Crystal  Symmetry  Functional  Bulk modulus [GPa]  observed
YBi(AsO4)2  I-4m2, no. 119  r²SCAN  130  -
Zr5AgPb3  P6_3/mcm, no. 193  r²SCAN  109  -
Yb2Ge  Pnma, no. 62  r²SCAN  43  -
Ag2InGeSe4  Pmn2_1, no. 31  r2SCAN+rVV10  48  -
AuZnGa  F-43m  r²SCAN  98  -
Y3Pd7  C2/m, no. 12  r²SCAN  122  -
Y4Cu3Ag  Pmmm, no. 47  r²SCAN  74  -
Nd2Te3  Pnma, no. 62  r2SCAN+rVV10  55  -
CaY3Rh8  R3m, no. 160  r²SCAN  159  -
Ba6RhPd2Ag  R3, no. 146  r²SCAN  19  -
Li2In  Cmcm, no. 63  r²SCAN  30  -
NbCo3  R-3m, no. 166  r²SCAN  238  -
Y2Ni16Al  R3m, no. 160  r²SCAN  172  -
Bi2O3(SeO4)  P1, no. 1  r²SCAN  49  -
Zr5MnZn4  P4/mmm  r²SCAN  103  -
C11H9ClN2O2  P-1, no. 2  r2SCAN+rVV10  13  -
BaAg2SnGe  I4mm, no. 107  r²SCAN  59  -
TiNb2Ir  Ama2, no. 40  r²SCAN  218  -
C10H14O5  P-1, no. 2  r2SCAN+rVV10  14  -
V(BF4)2  C2/m  r2SCAN+U+rVV10  22  -
CoPd8  I4/mmm  r²SCAN  182  -
KLi2As  Pmmn, no. 59  r²SCAN  22  -
Sm(NO3)3·6H2O  P-1, no. 2  r2SCAN+rVV10  22  -
Zr2CSe MAX phase  P6_3/mmc, no. 194  r²SCAN  159  -
SrIn8  I4/mmm  r²SCAN  38  -
rock-salt AgBr  Fm-3m  r²SCAN  46  bulk modulus 43.81 GPa (195 K)
Ca5Bi3O  I4/mcm, no. 140  r2SCAN+rVV10  42  -
HfZrZn6  P-6m2, no. 187  r²SCAN  115  -
SrCaNi4Ge2  P-6m2, no. 187  r²SCAN  82  -
ZnSnO3  Pnma, no. 62  r²SCAN  194  -
Mn2ZnAl  P4/mmm, no. 123  r²SCAN  86  -
Ti5GaSb3  P6_3/mcm, no. 193  r²SCAN  124  -